DFT results

compound	space group	case	functional	remark	result	lab value
Sr<sub>2</sub>FeAgO<sub>6</sub>	R-3, No. 148	-	DFT-PBEsol	-	density of states within about 0.2 eV of the Fermi level 0.385 states/eV per atom; spin polarisation near the Fermi level -11.84 %; largest spin moment on one atom 2.378 μB	-
SbInS<sub>3</sub>	P2<sub>1</sub>/m, No. 11	-	DFT-HSE06	-	calculated band gap 1.3 eV	-
ordered CdBr<sub>0.5</sub>Cl<sub>2.5</sub>	C2, No. 5	-	DFT-HSE06	doubtful: it includes the strain energy of another functional's geometry	energy of mixing from CdBr3 and CdCl3 in the C2 structure -52.17 meV/atom	-
Zr<sub>3</sub>C<sub>2</sub>As	P6<sub>3</sub>/mmc, No. 194	-	DFT-r2SCAN	-	density of states within about 0.4 eV of the Fermi level 0.305 states/eV per atom	-
Ti<sub>2</sub>Ta<sub>2</sub>Ru	I4/mmm, No. 139	-	DFT-HSE06	without LO-TO splitting	top optical phonon 333 cm-1	-
V5Ge	Cmmm	at 5 GPa	DFT-r2SCAN	-	lowest optical phonon at the zone centre (negative if imaginary) 134.9 cm⁻¹	-
Be<sub>4</sub>Se<sub>3</sub>O	P-43m, No. 215	+2% uniaxial strain along [110]	N12	-	static permittivity 9	-
VFeCoSi	F-43m, No. 216	-	BEEF-vdW	-	lowest optical phonon at the zone centre (negative if imaginary) 233.9 cm⁻¹	-
Ga<sub>2</sub>B<sub>2</sub>P<sub>3</sub>Sb	R3m, No. 160	-	DFT-PBEsol	doubtful	lattice thermal conductivity along the c axis at 300 K 19.74 W/(m K)	-
Zr2NbMoC3	R3m	-	DFT-HSE06	-	calculated band gap 0.0 eV	-
palladium(IV) oxide	R-3m, No. 166	-	LDA+U	without LO-TO splitting	top optical phonon 590 cm-1	-
ZrIrSb	F-43m, No. 216	-	DFT-PBEsol	-	lowest optical phonon at the zone centre (negative if imaginary) 172.7 cm⁻¹; mean electronic relative permittivity 16.05; mean lattice thermal conductivity at 300 K 19.82 W/(m K); mean lattice thermal conductivity at 300 K with a single isotope of each element 20.46 W/(m K); long-wavelength refractive index (mean over directions) 4.007; birefringence (extraordinary less ordinary index) 0.000	thermal conductivity 9.3 W/(m K) (polycrystal, 97% dense, 300 K, laser flash)
Sr2Y2CuAgSe6	Amm2	-	DFT-HSE06	-	lowest optical phonon at the zone centre (negative if imaginary) 43.56 cm⁻¹	-
MoPtNi<sub>2</sub>	Pmm2, No. 25	-	DFT-PBEsol	-	density of states within about 0.2 eV of the Fermi level 0.818 states/eV per atom; mean Fermi velocity 3.605 10⁵ m/s; shear modulus (Hill average) 115.8 GPa; Young's modulus (Hill average) 303.2 GPa; Drude plasma energy (mean over directions) 5.236 eV; resistivity times mean free path, ρλ (mean over directions) 8.280 10⁻¹⁶ Ω m²	-
NaAuBaTe<sub>2</sub>	P2/c, No. 13	-	DFT-PBEsol	-	elastic Debye temperature 119.7 K	-
RuIrGa<sub>2</sub>	P4/mmm, No. 123	-	AM05	-	calculated band gap 0.0 eV	-